DFT results

When La<sub>2</sub>O<sub>2</sub>Se [I4/mmm] is calculated with DFT (r2SCAN), the bulk modulus B<sub>0</sub> is 75 GPa. We ran DFT (r2SCAN) on LiTb<sub>4</sub>Ga<sub>6</sub>Al<sub>6</sub> [Im-3m] and found that its bulk modulus B<sub>0</sub> is 73 GPa. We ran DFT (r2SCAN) on AcTiO<sub>3</sub> [Pm-3m] and found that its bulk modulus B<sub>0</sub> is 184 GPa. When V2WO6 [P321] is calculated with r2SCAN+U, the bulk modulus B<sub>0</sub> is 197 GPa. We ran r2SCAN+rVV10 on cristobalite-like BPO<sub>4</sub> and found that its bulk modulus B<sub>0</sub> is 67 GPa. Experiment gives it a bulk modulus of 56 GPa (powder, high-pressure X-ray diffraction). When LiYAlB<sub>6</sub> [Pmma] is calculated with DFT (r2SCAN), the bulk modulus B<sub>0</sub> is 170 GPa. We ran DFT (PBEsol) on Ni<sub>4</sub>Be<sub>3</sub>Si<sub>2</sub> [R-3m] and found that its bulk modulus B<sub>0</sub> is 184 GPa. When ordered LuI<sub>0.5</sub>Br<sub>2.5</sub> [F222] is calculated with DFT (r2SCAN), the bulk modulus B<sub>0</sub> is 7 GPa.